{"formula": "rhombohedral holmium oxide fluoride", "xc": "DFT-r2SCAN", "maximum spin magnetic moment on a single atom [Bohr magnetons]": 3.900}
{"formula": "gadolinium orthovanadate(001) slab", "sg": "I4₁/a", "case": "5.6 Å thick", "xc": "DFT-r2SCAN", "maximum spin magnetic moment on a single atom [Bohr magnetons]": 6.913}
{"formula": "Cs3 I5 Mn1", "sg": "I4/mcm", "xc": "r2SCAN+rVV10", "maximum spin magnetic moment on a single atom [Bohr magnetons]": 4.506}
{"formula": "Sc2CrF8", "sg": "C2/m", "case": "(110) surface, 5.1 Å film", "xc": "DFT-HSE06", "maximum spin magnetic moment on a single atom [Bohr magnetons]": 3.318}
{"formula": "Ca3 Cr1 N3", "sg": "Cmcm", "xc": "TASK", "remark": "doubtful: differences from other cells or methods may come from unequal k-meshes, smearings or other settings", "maximum spin magnetic moment on a single atom [Bohr magnetons]": 1.142}
{"formula": "Cu1 Mg1 O4 Pd1", "sg": "Imma", "xc": "vdW-DF", "remark": "doubtful: the run may have ended in a false, metastable or unconverged electronic or spin state", "maximum spin magnetic moment on a single atom [Bohr magnetons]": 0.001}
{"formula": "In2 La6 Ni2 S13 Sb1", "sg": "P3", "xc": "DFT-PBEsol", "remark": "not the ground state", "maximum spin magnetic moment on a single atom [Bohr magnetons]": 1.116}
{"formula": "TmVO4", "sg": "I41/a", "case": "(001) surface, 5.5 Å film", "xc": "BLYP+U", "maximum spin magnetic moment on a single atom [Bohr magnetons]": 1.971}
{"formula": "thortveitite-type manganese(II) diarsenate(110) slab", "case": "15.7 Å thick", "xc": "PBEsol+SOC", "remark": "not the ground state", "maximum spin magnetic moment on a single atom [Bohr magnetons]": 4.507, "maximum on-site orbital magnetic moment (absolute value) [Bohr magnetons]": 0.001}
{"formula": "F6 Ni2 Sr1", "sg": "P3̄1m", "xc": "AM05+U", "maximum spin magnetic moment on a single atom [Bohr magnetons]": 1.852}
{"formula": "F4 Mg1 Mn1(010) slab", "sg": "C2/c", "case": "10.8 Å thick", "xc": "r2SCAN+rVV10", "maximum spin magnetic moment on a single atom [Bohr magnetons]": 4.412}
{"formula": "Ba3V2O8", "sg": "R-3m", "case": "Zr substituting for Ba (6-fold site), 16.7% Zr", "xc": "DFT-PBEsol", "remark": "doubtful: two programs disagree under PBEsol", "maximum spin magnetic moment on a single atom [Bohr magnetons]": 1.319}
{"formula": "Mn3 Na1 O6(100) slab", "sg": "C2/m", "case": "9.4 Å thick", "xc": "SCAN+rVV10", "maximum spin magnetic moment on a single atom [Bohr magnetons]": 3.604}
{"formula": "Cu1 Gd1 O2", "sg": "R3̄m", "xc": "DFT-HSE06", "maximum spin magnetic moment on a single atom [Bohr magnetons]": 6.930}
{"formula": "dinickel diphosphate", "sg": "C2/m", "xc": "vdW-DF-cx", "remark": "not the ground state", "maximum spin magnetic moment on a single atom [Bohr magnetons]": 1.627}
{"formula": "Mn(dca)2", "sg": "P4₂/mnm", "xc": "DFT-PBEsol", "remark": "not the ground state", "maximum spin magnetic moment on a single atom [Bohr magnetons]": 4.188, "measured": "MnC4N6 (Pnnm): ordered moment = 4.61 μB (for Mn, neutron powder diffraction)"}